Calculated properties

Co2NiSi6 [No. 164]
functional: rSCAN
density of states within about 0.2 eV of the Fermi energy: 0.209 states/eV per atom

PtSn [P63/mmc], on the lattice of TiSn
functional: r2SCAN
mean nearest-neighbour distance: 2.813 angstrom
⟨d⟩ from the Pt site to its 6 NNs: 2.813 angstrom

hafnium monosulfide [No. 194]
functional: OFR2
atomic volume: 16.6 Å³/atom

Mo2Ge3 [No. 139]
functional: optPBE-vdW
atomic volume: 15.6 Å³/atom

Fe2AlGe [No. 123]
functional: PBEsol
atomic volume: 11.4 Å³/atom

15R-ZnS [R3m], -0.8% biaxial strain in the (0001) plane
functional: Stillinger-Weber (force field)
elastic strain energy: 0.923 meV/atom
half-trace of the in-plane stress tensor (compression negative): -0.961 GPa

BeGePAs [No. 24]
functional: HSE06
atomic volume: 18.5 Å³/atom

RbKS5 [Cm], at 4.5 GPa
functional: PBEsol
remark: doubtful
direction-averaged optical dielectric constant: 5.764
mean long-wavelength refractive index: 2.401

ordered Mg0.5Zn0.5Cl2 [No. 82]
functional: PBEsol
ρ_calc: 2.301 g cm⁻³
mean nearest-neighbour distance: 2.278 angstrom
average distance between Zn and its 4 nearest neighbours: 2.263 angstrom
average distance between Mg and its 4 nearest neighbours: 2.353 angstrom

PtAl4Ge [No. 123]
functional: HSE06
C33: 115.9 GPa
C44: 76.65 GPa
Poisson's ratio (Voigt–Reuss–Hill average): 0.326
aggregate compressional wave velocity VP: 5.247 km s⁻¹
transverse acoustic velocity vT in polycrystalline form: 2.667 km s⁻¹
θD from elastic constants: 340.8 K

Al3TiRh4 [No. 123], on the lattice of Mg3TiRh4
functional: r2SCAN
remark: without LO-TO splitting
maximum zone-center phonon frequency (no LO-TO splitting): 334 1/cm

InGa2B2P5 [No. 160]
functional: r2SCAN
hole conductivity effective mass (directional harmonic mean): 0.329 m_0

zinc blende mercury selenide, +1% biaxial strain in the (110) plane
functional: PBEsol
remark: without LO-TO splitting
maximum zone-center phonon frequency (no LO-TO splitting): 123 1/cm
measured: unstrained HgSe (F-43m): highest zone-centre phonon 133 cm⁻¹ (90 K, Raman scattering)

BaSrGaGe [No. 38]
functional: LDA
atomic volume: 30.0 Å³/atom

Fe3N2 [No. 139], -0.75% uniaxial strain along [100]
functional: PBEsol
remark: not the ground state
density of states within about 0.4 eV of the Fermi energy: 1.125 states/eV per atom
max. Γ phonon freq. (computed cell): 655.4 1/cm
maximum local spin moment: 2.046 μB
elastic strain energy: 0.345 meV/atom
stress along the uniaxial loading direction (positive for tension): -1.627 GPa

W3Zn2CdGe6 [Fmmm]
functional: HSE06
density of states within about 0.4 eV of the Fermi energy: 0.482 states/eV per atom

InGa2Te2Se [No. 8]
functional: LDA
remark: doubtful: it includes the strain energy of another functional's geometry
enthalpy of formation: -0.34 eV/atom

CoNiO3 [No. 148]
functional: CHGNet 0.3.0 (machine-learned potential)
frequency of the lowest Γ-point optical mode (negative values denote imaginary frequencies): 123.3 1/cm

V2TaIr [No. 131]
functional: r2SCAN
resistivity ρ at 300 K: 23.7 micro-ohm cm

Al8PAs5Sb2 [No. 160]
functional: LDA
remark: doubtful: it includes the strain energy of another functional's geometry
enthalpy of formation: -0.40 eV/atom

silicon phosphide [No. 12], -1.5% uniaxial strain along [010]
functional: r²SCAN+D3(BJ)
elastic strain energy: 2.443 meV/atom
stress along the uniaxial loading direction (positive for tension): -2.579 GPa

Hf2NbC3 [No. 164], +1.6% uniaxial strain along [0001]
functional: r2SCAN
frequency of the lowest Γ-point optical mode (negative values denote imaginary frequencies): 112.2 1/cm

KYIn2I3Cl3 [P1]
functional: r²SCAN+rVV10
calculated band gap: 3.03 eV

BeZn3At8 [No. 5]
functional: r²SCAN+D3(BJ)
enthalpy of formation: -0.69 eV/atom

Hf6Ga2C [No. 123]
functional: PBEsol
density of states within about 0.2 eV of the Fermi energy: 0.751 states/eV per atom
G_Hill: 71.70 GPa
E_Hill: 182.5 GPa
C11: 247.3 GPa
C12: 76.77 GPa
C13: 92.25 GPa

InGa2Zn [No. 166], on the lattice of InGa2Al
functional: r2SCAN
density of states within about 0.2 eV of the Fermi energy: 0.379 states/eV per atom
⟨vF⟩: 13.51 10⁵ m/s
directionally averaged bare plasma frequency: 10.87 eV
intraband plasma frequency ωp (E ∥ ab): 10.89 eV
free-carrier plasma energy in the c direction: 10.83 eV
direction-averaged ρλ: 6.556 10⁻¹⁶ Ω m²

YRhSi [P4/nmm]
functional: HSE06
density of states within about 0.2 eV of the Fermi energy: 0.408 states/eV per atom
G_Hill: 71.05 GPa
E_Hill: 174.2 GPa
C11: 227.0 GPa
C12: 87.41 GPa
C13: 68.85 GPa

Ag2ZnGeTe4 [No. 82], +3.6% shear strain between [100] and [001]
functional: r2SCAN
remark: without LO-TO splitting
maximum zone-center phonon frequency (no LO-TO splitting): 216 1/cm

Hf2PtS4Se2 [No. 156]
functional: LDA
calculated band gap: 0.40 eV

ordered Mg0.5Zn0.5Te [No. 115]
functional: PBEsol+D3(BJ)
calculated direct gap Eg,dir: 1.675 eV

calcium telluride [No. 194]
functional: PBEsol
ρ_calc: 4.417 g cm⁻³
mean nearest-neighbour distance: 3.161 angstrom
cell length a: 4.391 angstrom
c-axis length: 7.553 angstrom
⟨d⟩ from the Ca site to its 8 NNs: 3.315 angstrom
measured: CaTe (B1, Fm-3m): density 4.33 g/cm³

Ti2Ni2InBi [No. 122]
functional: HISS
remark: doubtful
electron effective mass m*: 0.49 m_0